Calculated properties

HSE gives Co5Al2In [I4/mmm, No. 139] an electronic density of states near the Fermi level (within about 0.4 eV) of 0.331 states/eV per atom, a spin polarization near EF of -39.73 % and a highest spin magnetic moment among all atomic sites of 2.253 Bohr magnetons.
HSE gives In4Al2AsPSb4 [C2, No. 5] (external pressure of 2 GPa) a minimum optical phonon frequency ω_min at the Γ point (imaginary modes negative) of 40.39 cm-1.
MACE-MPA-0 (machine-learned potential) gives Cd5Be3Se4Te4 [R3m] an elastic modulus C44 of 11.70 GPa, a VRH Poisson's ratio of 0.360, a longitudinal wave speed cL in a polycrystal of 3.527 km/s, a polycrystalline transverse sound velocity of 1.650 km/s and a Debye characteristic temperature from elastic data of 182.0 K.
GGA-PBEsol gives CdSnSe [P3m1] a B0 of 49 GPa.
GGA-PBEsol gives Mg2ZnCd3S2Se4 [P1, No. 1] a formation energy from the elements of -0.84 eV per atom.
HSE gives Cd3Zn2Te5 [I-4m2] a calculated band-gap energy of 1.70 eV. Measurements on Zn0.40Cd0.60Te (alloy, F-43m) find a band gap of 1.84 eV (film, 4.5 K, exciton photoluminescence plus binding energy).
HSE predicts that Zn2C3 [C2/m, No. 12] has a calculated minimum direct band gap of 1.847 eV and a reciprocal of the direction-averaged inverse hole effective mass of 0.489 m0.
LC-ωPBE gives Hg3Se2Te [C222, No. 21] a calculated minimum direct band gap of 3.742 eV.